Computed values

AgNi5Sn2 [Pm]
functional: LDA
formation enthalpy: -0.12 eV atom⁻¹

Bi5SbSeTe8, sheet, +2% biaxial strain in its plane
functional: PBEsol
direction-averaged hole mass mh (harmonic mean): 0.625 m₀
strain energy: 5.545 meV per atom
mean normal membrane stress (tension positive): 1.354 N/m

Ag2Te [I4/mmm]
functional: SevenNet-0 (machine-learned potential)
average volume per atom: 25.8 Å³ per atom
observed: Ag2Te (P21/c): volume = 22.61 Å³/atom (diffraction)

W2MoN3 [Amm2]
functional: BLYP
frequency of the lowest Γ-point optical mode (negative values denote imaginary frequencies): 54.30 1/cm

Ba2O6SbTa [P4/mmm]
functional: PBEsol
average volume per atom: 14.9 Å³ per atom

AlO4Ta [C2/c], (001) in-plane biaxial strain of +2.25%, no out-of-plane cell relaxation
functional: HSE06@PBE
calculated bandgap: 5.22 eV

Hf2ZrNbO8 [Amm2], +1.5% uniaxial strain along [100]
functional: PBEsol
largest Zr–ligand distance in the first coordination shell: 2.355 angstrom
average strain perpendicular to the loading direction: -0.500 %

CN2Nb2Ta [C2]
functional: LDA
a-axis lattice constant: 6.391 angstrom
b-axis length: 5.104 angstrom
lattice parameter c: 4.095 angstrom
theoretical density: 10.54 g/cm3
average nearest-neighbor distance: 2.211 angstrom
lattice angle β of the conventional cell: 106.4 deg

cubic perovskite MgO3Sn
functional: MACE-MPA-0 (machine-learned potential)
VRH shear modulus G: 81.13 GPa
Young's modulus (Voigt–Reuss–Hill average): 208.9 GPa
elastic stiffness c11: 312.2 GPa
elastic stiffness c12: 89.83 GPa
elastic stiffness c44: 65.58 GPa

AgNiRu [Fmm2]
functional: PBEsol
mean density of states in a window of roughly ±0.2 eV centred on EF: 1.545 states/eV per atom
⟨vF⟩: 2.435 10⁵ m/s
spin polarization near the Fermi level: -19.10 %
maximum atom-resolved spin moment: 0.548 μB

PdS4Ti [P2/m]
functional: HSEsol
remark: doubtful: the step to a band edge, which was taken from another method's bands, may not hold here
calculated lowest direct bandgap: 0.772 eV

ordered W0.5Mo0.5Ru3 [P-6m2], -0.75% uniaxial strain parallel to [1-100]
functional: PBE
average volume per atom: 14.2 Å³ per atom

MgZnSi2O6 [C2/c]
functional: r2SCAN
shortest Zn nearest-neighbour distance: 1.936 angstrom
largest Zn–ligand distance in the first coordination shell: 2.038 angstrom

BiNaO2 [C2/c], under uniaxial strain of +1.5% in the [001] direction, other dimensions fixed
functional: HSE06@PBE
calculated bandgap: 1.96 eV

ordered Sn0.5Si4.5C [Cm], -2% uniaxial strain parallel to [010]
functional: PBEsol
a-axis lattice constant: 12.26 angstrom
b-axis length: 3.518 angstrom
lattice parameter c: 10.42 angstrom
theoretical density: 3.220 g/cm3
average nearest-neighbor distance: 2.081 angstrom
shortest C nearest-neighbour distance: 1.911 angstrom

Al3GaIn2N6 [Cm], under uniaxial strain of +1.6% in the [010] direction, other dimensions fixed
functional: MACE-MPA-0 (machine-learned potential)
strain energy: 2.728 meV per atom
uniaxial tensile stress (negative in compression): 4.306 GPa

MgNa3Se4Y [P-43m]
functional: PET-OMat-S (machine-learned potential)
VRH shear modulus G: 6.79 GPa
Young's modulus (Voigt–Reuss–Hill average): 19.18 GPa
elastic stiffness c11: 47.92 GPa
elastic stiffness c12: 31.29 GPa
elastic stiffness c44: 5.92 GPa
ν (Hill average): 0.413

PdFe2Co [P-6m2]
functional: PBEsol
total magnetic moment per atom: 1.83 μ_B/atom

C3Ge2Pb, 2D slab, biaxial in-plane strain ε = +1.2%
functional: PBEsol
average nearest-neighbor distance: 1.955 angstrom
out-of-plane distance between the outermost atoms: 7.552 angstrom
shortest C nearest-neighbour distance: 1.789 angstrom
largest C–ligand distance in the first coordination shell: 2.002 angstrom

AuLi2Sb [F-43m], +0.8% uniaxial strain parallel to [111]
functional: r2SCAN
mean density of states in a window of roughly ±0.2 eV centred on EF: 0.052 states/eV per atom
strain energy: 0.367 meV per atom
uniaxial tensile stress (negative in compression): 0.950 GPa

ZrO2 [Pca21]
functional: PBE
direction-averaged hole mass mh (harmonic mean): 1.923 m₀

WC-type VN [P-6m2], +1% uniaxial strain along [1-100]
functional: rSCAN
remark: doubtful
mean density of states in a window of roughly ±0.2 eV centred on EF: 0.107 states/eV per atom

ordered WSe0.75Te1.25 [Pm]
functional: rev-vdW-DF2
theoretical density: 9.444 g/cm3
average nearest-neighbor distance: 2.630 angstrom
a-axis lattice constant: 5.966 angstrom
b-axis length: 3.447 angstrom
lattice parameter c: 13.77 angstrom
lattice angle β of the conventional cell: 90.02 deg

Al4GaP4Sb [Cm], (001) plane strained biaxially by -1.5%
functional: PET-OMAD-S (machine-learned potential)
strain energy: 3.374 meV per atom
⟨σ∥⟩ (tension positive): -1.698 GPa